{"formula": "3R-CuInO2", "xc": "GGA-PBEsol", "crystal density [g cm⁻³]": 6.380, "mean nearest-neighbor separation [angstrom]": 1.915, "lattice constant a [angstrom]": 3.310, "lattice parameter c [angstrom]": 17.31, "average distance from the In site to its 6 nearest neighbors [angstrom]": 2.186, "measured": "a = 3.29, c = 17.39 Å (3-layer polytype, powder)"}
{"formula": "SrZn5", "sg": "P6/mmm", "xc": "GGA-PBEsol", "crystal density [g cm⁻³]": 6.463, "mean nearest-neighbor separation [angstrom]": 2.698, "lattice constant a [angstrom]": 5.424, "lattice parameter c [angstrom]": 4.180, "average distance from the Sr site to its 18 nearest neighbors [angstrom]": 3.326, "measured": "a = 5.549, c = 4.283 Å (D2d)"}
{"formula": "NaMgAs", "sg": "No. 129", "xc": "GGA-PBEsol", "crystal density [g cm⁻³]": 2.974, "mean nearest-neighbor separation [angstrom]": 2.777, "lattice constant a [angstrom]": 4.376, "lattice parameter c [angstrom]": 7.128, "average distance from the Mg site to its 4 nearest neighbors [angstrom]": 2.684, "measured": "a = 4.422, c = 7.138 Å (diffraction)"}
{"formula": "V2MoB6", "sg": "No. 166", "xc": "GGA-PBEsol", "crystal density [g cm⁻³]": 6.040, "mean nearest-neighbor separation [angstrom]": 1.924, "lattice constant a [angstrom]": 5.221, "lattice parameter c [angstrom]": 9.178, "mean bond length at the V site for 12-fold coordination [angstrom]": 2.315, "mean bond length at the Mo site for 12-fold coordination [angstrom]": 2.321}
{"formula": "inverse perovskite Ca3NTl", "xc": "GGA-PBEsol", "crystal density [g cm⁻³]": 4.838, "mean nearest-neighbor separation [angstrom]": 2.642, "lattice constant a [angstrom]": 4.880, "average distance from the Tl site to its 12 nearest neighbors [angstrom]": 3.451}
{"formula": "A15 V3Ir", "sg": "Pm-3n", "xc": "r2SCAN meta-GGA", "crystal density [g cm⁻³]": 10.65, "mean nearest-neighbor separation [angstrom]": 2.448, "lattice constant a [angstrom]": 4.756, "average distance from the Ir site to its 12 nearest neighbors [angstrom]": 2.659, "measured": "a = 4.785 Å (Cr3Si type)"}
{"formula": "Zr2ScB6", "sg": "R-3m", "xc": "GGA-PBEsol", "crystal density [g cm⁻³]": 5.389, "mean nearest-neighbor separation [angstrom]": 2.046, "lattice constant a [angstrom]": 5.451, "lattice parameter c [angstrom]": 10.50, "mean bond length at the Zr site for 12-fold coordination [angstrom]": 2.523, "mean bond length at the Sc site for 12-fold coordination [angstrom]": 2.521}
{"formula": "Pb3SiO8", "sg": "Immm", "xc": "r2SCAN meta-GGA", "crystal density [g cm⁻³]": 8.659, "mean nearest-neighbor separation [angstrom]": 1.940, "lattice constant a [angstrom]": 6.444, "length of lattice vector b [angstrom]": 6.774, "lattice parameter c [angstrom]": 6.833, "mean bond length at the Pb site for 6-fold coordination [angstrom]": 2.167}